DFT results

According to r2SCAN, the (010) surface of GdFeNi4 (Pmma) has a surface energy per unit area of 2.14 J/m2.

According to HSE06, Li2Ti2O3 (R-3m) has a valence band complexity factor Nv*K* from HSE06 of 1.4, a HSE06 hole effective mass along the lightest direction of 0.33 mₑ, a HSE06 hole effective mass along the heaviest direction of 2.22 mₑ, a smallest HSE06 direct gap between the top two valence bands near the band edge of 1.01 eV, an assured p-type complexity factor at the HSE06 level of 1.4 and an assured m*_DOS,h (HSE06) of 0.57 mₑ.

At the r2SCAN level, sinoite (disilicon dinitride oxide) shows a clamped-ion permittivity ε∞ computed with the r2SCAN functional of 3.19.

At the Boltzmann equation in r2SCAN level, NaLuF4 (sodium lutetium tetrafluoride) (No. 143) (temperature: 300) shows a r2SCAN direction-averaged lattice thermal conductivity κL at 300 K of 2.21 W/m-K, a lowest directional κL at 300 K (r2SCAN, phonon BTE) of 1.99 W/m-K, a max/min LTC anisotropy at 300 K (DFT-r2SCAN + BTE) of 1.33 and a mean phonon Γ/ω (r2SCAN, 300 K) of 3.8 %.

At the r2SCAN level, α-trisilicon tetranitride (No. 159) shows a ρ_calc of 3.19 g/cm^3, a decomposition energy (negative if stable) of -497 meV per atom and a cohesive energy of 6.02 eV atom⁻¹. As measured, it has a density of 3.2 g/cm³ (α, ceramic, hot pressed) and a cohesive energy of 3993.2 kJ/mol, or 5.9124 eV per atom (α).

According to G0W0 with spin-orbit coupling, GeO8Th3 (No. 125) has a calculated band gap Eg of 6.85 eV.

At the r2SCAN+rVV10 level, K2NaS3SbSe (No. 4) shows a ΔEf of -1.03 eV atom⁻¹.

According to r2SCAN, TaRu2 (Pnma) has a modulus of rigidity (G) of 120 GPa and a Young's modulus of 314 GPa.

According to r2SCAN+rVV10 with independent particles and HSE06's gap, indium gallium oxide (In3Ga9O17) (No. 194) has a difference in optical absorption threshold between polarizations of 0.31 eV, a high-frequency dielectric constant ε∞ in the independent-particle approximation of 3.71, a photovoltaic efficiency limit for an absorber thickness of 500 nm of 3.9 % and an α(589 nm) of 0.00 per μm.

According to Boltzmann equation in r2SCAN, with S's mass set to 16, zinc-blende ZnS (No. 216) (temperature: 300, grain: 20, mass of: S, mass: 16.0) has an average lattice thermal conductivity at 300 K for a grain size of 20 nm (BTE, r2SCAN, atomic mass of one element modified) of 6.05 W/m-K.

According to r2SCAN, yttrium platinum germanide (Y2Pt6Ge) (No. 12) has a modulus of rigidity (G) of 55 GPa and a Young's modulus of 150 GPa.

At the r2SCAN level, copper beryllium aluminum oxide (CuBeAlO3) (No. 156) shows a B0 of 199 GPa.

According to r2SCAN, Co3P (tricobalt phosphide) (No. 129) has a ρ_calc of 7.78 g/cm^3, a decomposition energy (negative if stable) of 33 meV per atom, a cohesive energy of 4.70 eV atom⁻¹ and an electronic density of states at the Fermi level N(EF) of 0.55 per eV per atom.

According to r2SCAN, a (2-1-16) slab of LaInO3 (lanthanum indium oxide) (No. 148) has a surface energy per unit area of 1.02 J/m2.

According to HSEsol, B2O9Sb4 (No. 4) has a calculated band gap Eg of 4.62 eV.

According to r2SCAN, CdCu2Ga2Hg3Mg2Te10 (No. 5) has a total magnetic moment per atom of 0.00 Bohr magnetons per atom.

According to r2SCAN, Fe2O3Pr2Te2 (No. 139) has a ρ_calc of 6.71 g/cm^3 and a decomposition energy (negative if stable) of 92 meV per atom.

At the HSE06 level, sodium lutetium magnesium sulfide (NaLuMg6S8) (No. 160) shows a calculated smallest valence-to-conduction band separation at the same k-point of 4.18 eV, a ρ_calc of 2.76 g/cm^3 and a decomposition energy (negative if stable) of 21 meV per atom.

At the AMSET without the carriers' screening of phonons (r2SCAN's bands fitted to HSE06's, with spin-orbit coupling) level, yttrium silver magnesium telluride (YAgMgTe3) (No. 160) (temperature: 600, bands: hse06, carriers: electrons, doping: 19) shows an electron mobility at 600 K (AMSET) of 10 cm²/Vs, an electron drift mobility along the second-best axis at T = 600 K from AMSET of 16 cm²/Vs, a relative contribution of polar optical phonons to electron scattering in the pure crystal at 600 K of 96 %, a polar optical phonon scattering rate of electrons in the pure crystal at 600 K of 224.4 per ps, a μe (n = 10¹⁹ cm⁻³, 600 K, AMSET) of 9 cm²/Vs and an electrical conductivity σ calculated with AMSET for 10¹⁹ cm⁻³ electron doping at 600 K of 15 S/cm.

According to r2SCAN+rVV10, Sr3La2Ge2S4 (R-3m) has a modulus of rigidity (G) of 34 GPa and a Young's modulus of 86 GPa.

According to r2SCAN+rVV10, NiAs-type magnesium telluride has a ρ_calc of 4.85 g/cm^3 and a cohesive energy of 3.17 eV atom⁻¹. In the lab, MgTe (hexagonal, P63mc) shows a density of 3.86 g/cm³. In the lab, MgTe (phase not stated) shows a cohesive energy of 571 kJ/mol (heats of formation).

At the r2SCAN level, LaAlTeO6 (P312) shows a B0 of 151 GPa.

At the r2SCAN level, Ge2N7Ti4 (No. 166) shows a ρ_calc of 5.17 g/cm^3, a decomposition energy (negative if stable) of 42 meV per atom, a cohesive energy of 5.85 eV atom⁻¹ and an electronic density of states at the Fermi level N(EF) of 0.25 per eV per atom.

According to r2SCAN+rVV10, AsPZn3 (No. 25) has a modulus of rigidity (G) of 37 GPa and a Young's modulus of 96 GPa.

At the PBEsol, with HSE06's band energies level, thallium neodymium selenide (TlNdSe2) (No. 166) (carriers: holes) shows a percentage of hole resistivity due to acoustic phonon scattering (rounded to the nearest 5%) of 0.00 % and a m*_DOS,h (HSE06 bands) of 0.27 mₑ.

At the HSE06 level, LuTiTaO6 (P21/c) shows a ΔEf of -3.30 eV atom⁻¹.

At the r2SCAN level, SbOF (antimony(III) oxide fluoride) (No. 76) shows a volume per atom of 17.7 Å3/atom. As measured, SbOF (Pnma) has a volume of 16.62 Å³/atom (diffraction).

At the r2SCAN level, indium bismuth phosphide (In2BiP) (No. 122) shows an energy width of the hyperbolic regime of 0.00 eV, a chroma C* of 4, a L* of 70, a redness (a*) of 2, a b* (yellowness/blueness) of 3 and a solar absorptance αs (flat surface) of 59 %.

According to r2SCAN, lanthanum aluminum oxide (La3Al4O7) (No. 12) has a total magnetic moment per atom of 0.07 Bohr magnetons per atom.

According to r2SCAN, ClLiSZn (No. 160) has a modulus of rigidity (G) of 19 GPa and a Young's modulus of 51 GPa.

At the r2SCAN+U level, cesium titanium vanadium oxide (CsTi2V3O12) (No. 167) shows a ρ_calc of 3.44 g/cm^3 and a decomposition energy (negative if stable) of -4 meV per atom.

According to r2SCAN, from the Fermi surface, Sc7Ni2Ga (P42/nmc) has a mean free-carrier plasma frequency ωpl of 0.83 eV.